La4Ni6Au2SiGe7 (I-42m, #121), biaxially strained by -1% in the (001) plane
functional: r²SCAN+rVV10
average volume per atom: 17.4 A^3/atom

α-Cr
functional: r²SCAN
average volume per atom: 11.2 A^3/atom
measured: volume = 11.99 Å³/atom (diffraction)

Ti6CrCo5 (Cmmm)
functional: r²SCAN
average volume per atom: 13.3 A^3/atom

Y-Ga compound YGa (Cmcm, #63), [100] axis strained uniaxially by +2%
functional: r²SCAN
average volume per atom: 24.1 A^3/atom
measured: unstrained YGa (Cmcm): volume = 23.79 Å³/atom (diffraction)

CdZn6Te7 (cadmium zinc telluride) (R3m, #160)
functional: Stillinger-Weber (force field)
average volume per atom: 29.1 A^3/atom

BaPdS3 (barium palladium sulfide) (P63/mmc, #194)
functional: GGA-PBEsol
average volume per atom: 22.1 A^3/atom

BCl3 (P63/m), at 8 GPa
functional: r²SCAN+D3(BJ)
average volume per atom: 18.1 A^3/atom

La-Ir-Cu-Ga compound La2Ir3CuGa4 (P-4m2, #115), biaxially strained by +1% in the (110) plane
functional: r²SCAN
average volume per atom: 18.9 A^3/atom